{"compound": "In2GaAl2P3Sb2", "space_group": "Cm", "method": "HSE06 hybrid DFT", "volume [Å³ per atom]": 25.6}
{"compound": "C2SiTiW2", "space_group": "Cm", "method": "r²SCAN+D3(BJ)", "volume [Å³ per atom]": 12.0}
{"compound": "rock-salt CdO", "system": "-0.8% uniaxial deformation along [001]", "method": "HSE06 hybrid DFT", "volume [Å³ per atom]": 13.0, "measured": "unstrained CdO (Fm-3m): volume = 12.95 Å³/atom (diffraction)"}
{"compound": "AlNO4", "space_group": "I-4", "method": "r2SCAN meta-GGA", "volume [Å³ per atom]": 10.9}
{"compound": "Au3LiY4", "space_group": "P4/mmm", "system": "+2.4% (001) biaxial strain", "method": "r2SCAN meta-GGA", "volume [Å³ per atom]": 24.4}
{"compound": "CsI3Rb2", "space_group": "P-3m1", "method": "DFT-LDA", "volume [Å³ per atom]": 45.8}
{"compound": "CaMgAg2Zn", "space_group": "F222", "method": "MACE-MPA-0 (machine-learned potential)", "volume [Å³ per atom]": 22.1}
{"compound": "F6LaRh", "space_group": "R-3", "method": "SevenNet-0 (machine-learned potential)", "volume [Å³ per atom]": 16.9}